First-principles data

We ran PET-OMAD-S (machine-learned potential) on orthorhombic Y₂ZrScP₂ (space group Immm) and found that its enthalpy of formation is -1.14 eV per atom. When monoclinic Sr₂CdPAs (space group P2₁/m) is calculated with LDA (remark: doubtful: it includes the strain energy of another functional's geometry), the enthalpy of formation is -0.88 eV per atom. When tetragonal strontium hafnate is calculated with PBEsol (remark: doubtful: two programs disagree under PBEsol), the total (electronic + ionic) dielectric constant is 39.5. As measured, SrHfO3 (orthorhombic perovskite, Pnma) has a static permittivity of 26.2 (300 K, parallel-plate capacitance). When rhombohedral BaScSe₂ (space group R3̄m) is calculated with vdW-DF3-opt2, the lowest q = 0 optical phonon frequency ν_opt (minus sign if imaginary) is 104.3 1/cm. When rhombohedral AlSnSbTe₄ (space group R3m) is calculated with r²SCAN+rVV10, the enthalpy of formation is -0.26 eV per atom. When tetragonal ordered NaAl₀.₅Ga₀.₅S₂ (space group I4̄) is calculated with r²SCAN+D3(BJ) (remark: without LO-TO splitting), the highest-frequency Γ mode without LO–TO splitting is 461 1/cm. We ran PBEsol on monoclinic ordered Hf₀.₅Zr₀.₅Ge (space group Pm) and found that its volume per atom is 18.0 Å³ per atom. When tetragonal ordered NaIn₀.₅Ga₀.₅Se₂ (space group I4̄) is calculated with r2SCAN, the mass per unit volume is 3.994 g/cm^3, the mean nearest-neighbour (NN) spacing is 2.554 Å, the unit cell dimension a is 6.695 Å, the c-axis lattice parameter is 10.14 Å, the average nearest-neighbor distance around Ga (CN = 4) is 2.410 Å and the average nearest-neighbor distance around In (CN = 4) is 2.593 Å.